formula & symmetry & case & observed & functional & remark & result \\
\hline
ScGa$_3$N$_4$ & P$\bar{6}$m2 & under 6 GPa pressure & - & GGA-PBE & - & relative volume change -3.472 % \\
Fe$_3$Co & P4/mmm & - & - & vdW-DF-C09 & - & DOS near E$_F$ (about ±0.2 eV) 0.614 states/eV per atom; average Fermi velocity 3.508 10⁵ m/s; spin polarisation near the Fermi level 7.32 %; maximum site-projected spin moment 2.539 μB \\
Ti$_2$NO & R$\bar{3}$m & - & - & GGA-PBEsol & - & DOS near E$_F$ (about ±0.2 eV) 0.395 states/eV per atom; average Fermi velocity 5.416 10⁵ m/s \\
Co$_2$Ir$_2$GeSi$_3$ & Pm & - & - & GGA-PBEsol & - & V/N 12.8 A^3/atom \\
W$_2$TiVO$_8$ & Immm & +1.2% (001) biaxial strain & - & PET-OMat-S (machine-learned potential) & not the ground state; doubtful: it relaxed to a cell whose proportions differ from the given one's by over 8% & V/N 11.7 A^3/atom \\
HfNb2N3 & I4/mmm & - & - & GGA-PBEsol & - & DOS near E$_F$ (about ±0.2 eV) 0.365 states/eV per atom \\
B$_2$NAs & R3m & - & - & GGA-PBE & - & unit-cell parameter a 3.033 Å; lattice constant c 14.96 Å; mass per unit volume 4.620 g/cc; mean distance to the closest neighbouring atom 1.726 Å \\
FeB-type manganese monoboride & - & - & saturation moment per atom 0.96 μB & GGA-PBE & - & magnetization M 0.91 Bohr magnetons per atom \\
InBr (indium(I) bromide) & - & 2D sheet & - & HSE & - & valence band maximum below the vacuum level 5.47 eV \\
TaNbSb$_2$O$_{10}$ & Pm & +1.2% (001) biaxial strain & - & GGA-PBEsol & - & E$_{strain}$ 3.234 meV atom⁻¹; direction-averaged in-plane stress σ$_{ip}$ (positive for tension) 3.590 GPa \\
MgZn$_4$O$_5$ & Imm2 & - & Zn0.8Mg0.2O (alloy, Fm-3m): smallest direct gap 4.73 eV (film, abstract says band gap) & HSE06@PBE & - & computed min. direct gap 2.865 eV \\
MgZnSn4O10 & Amm2 & -2% biaxial strain in the (001) plane & - & GGA-PBEsol & - & E$_{strain}$ 9.115 meV atom⁻¹; direction-averaged in-plane stress σ$_{ip}$ (positive for tension) -5.426 GPa \\
Co$_2$FeAl & Cmmm & Cmmm ordering, 67% unlike pairs & Co2FeAl (L2_1, Fm-3m): saturation moment per atom 1.32 μB (4 K) & GGA-PBEsol & - & magnetization M 1.24 Bohr magnetons per atom \\
LaH$_2$F & P6/mmm & - & - & HSE06@PBE & - & computed min. direct gap 3.311 eV \\
Li$_2$SrGeS$_4$ & I$\bar{4}$2m & +1.6% biaxial strain parallel to (001), zero out-of-plane strain & - & DFT-LDA & - & hole effective mass (harmonic mean over directions) 0.720 m_e; E$_{strain}$ 3.613 meV atom⁻¹; direction-averaged in-plane stress σ$_{ip}$ (positive for tension) 1.895 GPa \\
Sr2RuSnO6 & I4/m & +1.6% biaxial strain in the (001) plane & - & r²SCAN & - & maximum site-projected spin moment 1.500 μB \\
Sr3Ru2O7 & I4/mmm & -2.25% biaxial strain in the (100) plane & - & DFT-LDA & - & DOS near E$_F$ (about ±0.4 eV) 0.628 states/eV per atom; spin polarisation near the Fermi level -4.78 %; maximum site-projected spin moment 0.723 μB \\
Os$_4$GeSi$_3$ & R3 & +3% biaxial strain parallel to (11$\bar{2}$0), zero out-of-plane strain & - & DFT-LDA & doubtful: the gap is so narrow that the bands may be inverted & hole effective mass (harmonic mean over directions) 0.715 m_e \\
Mg$_2$GeSnN$_4$ & Pc & -1% (001) biaxial strain & - & GGA-PBE & - & longest center-to-vertex distance in the N coordination polyhedron 2.159 Å; ε$_{zz}$ (z normal to the (001) plane) 0.742 % \\
CsK2V8O17 & Cm & - & - & PBE+U & - & ΔE$_f$ -2.45 eV atom⁻¹ \\
HfNI (hafnium nitride iodide) & - & 2D sheet & - & GGA-PBEsol & - & electron affinity 4.07 eV \\
Zn$_2$SnGeO$_6$ & R3 & under 4 GPa pressure & - & PBE+D3 & - & computed band gap 1.98 eV \\
NaLiTa$_2$S$_6$ & R32 & under 15 GPa pressure & - & GGA-PBEsol & - & V/N 17.1 A^3/atom \\
cubic strontium stannate & Pm$\bar{3}$m & under 5 GPa pressure & SrSnO3 (orthorhombic, Pnma) at ambient pressure: density 6.56 g/cm³ (powder, X-ray density) & GGA-PBEsol & - & unit-cell parameter a 4.016 Å; mass per unit volume 6.521 g/cc; mean distance to the closest neighbouring atom 2.174 Å; shortest center-to-vertex distance in the Sr coordination polyhedron 2.840 Å; longest center-to-vertex distance in the Sr coordination polyhedron 2.840 Å; relative volume change -2.895 % \\